Simulation summary

compound  space group  system  method  result  expt.
Mg2ZrO4  Imma  -  MACE-MPA-0 (machine-learned potential)  minimum optical phonon frequency ω_min at the Γ point (imaginary modes negative) 73.27 cm-1  -
Cs2HgF4  I4/mmm  +1.5% biaxial strain in the (001) plane  DFT-LDA  minimum optical phonon frequency ω_min at the Γ point (imaginary modes negative) 37.42 cm-1; average ε∞ 2.858  -
Cd4HgS5  Imm2  +2% biaxial strain in the (001) plane  PET-MAD-S 1.6+D3(BJ) (machine-learned potential)  minimum optical phonon frequency ω_min at the Γ point (imaginary modes negative) 26.12 cm-1  -
Cs2CuBiBr6  P4/mmm  -  PET-MAD-S 1.6 (machine-learned potential)  minimum optical phonon frequency ω_min at the Γ point (imaginary modes negative) -90.57 cm-1  -
ordered Si0.625Ge0.375  P-43m  uniaxial [110] strain of -0.75%  r²SCAN  minimum optical phonon frequency ω_min at the Γ point (imaginary modes negative) 107.1 cm-1  -
Pb2HfZrO6  Pmm2  -  MACE-MPA-0 (machine-learned potential)  minimum optical phonon frequency ω_min at the Γ point (imaginary modes negative) -58.05 cm-1  -
ScZrH4  R-3m  -  PET-MAD-S 1.6 (machine-learned potential)  minimum optical phonon frequency ω_min at the Γ point (imaginary modes negative) 185.5 cm-1  -
ScTiN2  P4/mmm  at 10 GPa  PET-OMat-S (machine-learned potential)  minimum optical phonon frequency ω_min at the Γ point (imaginary modes negative) 286.9 cm-1  -
In4NP2As  R3m  -  GFN1-xTB (tight binding)  minimum optical phonon frequency ω_min at the Γ point (imaginary modes negative) 19.71 cm-1  -
scheelite-type NaO4I  -  ε_biax = +3% in the (001) plane  GGA-PBE  minimum optical phonon frequency ω_min at the Γ point (imaginary modes negative) 89.06 cm-1; average ε∞ 3.026; zero-frequency electronic refractive index (directional average) 1.740  unstrained NaO4I (I41/a): refractive index = 1.705 (powder, at 589 nm, in the basal plane, grain immersion in white light)
B20 CoSi  P213  -  PET-OMat-S+D3(BJ) (machine-learned potential)  minimum optical phonon frequency ω_min at the Γ point (imaginary modes negative) 199.6 cm-1  -
Ti2MnIr  P4/mmm  -  PET-OMat-S (machine-learned potential)  minimum optical phonon frequency ω_min at the Γ point (imaginary modes negative) 162.4 cm-1  -
Na2Be2O3  P2_1/c  -  r²SCAN  minimum optical phonon frequency ω_min at the Γ point (imaginary modes negative) 97.92 cm-1  -
La2SSe2  P-6m2  ε_biax = -0.5% in the (10-10) plane  GGA-PBE  minimum optical phonon frequency ω_min at the Γ point (imaginary modes negative) -52.04 cm-1; average ε∞ 5.945; zero-frequency electronic refractive index (directional average) 2.438  -
ordered CsI0.5Br0.5  Fm-3m  -  SevenNet-l3i5 (machine-learned potential)  minimum optical phonon frequency ω_min at the Γ point (imaginary modes negative) 37.57 cm-1  -
WNi  P4/mmm  ε_biax = +0.8% in the (001) plane  DFT-LDA  minimum optical phonon frequency ω_min at the Γ point (imaginary modes negative) 184.0 cm-1  -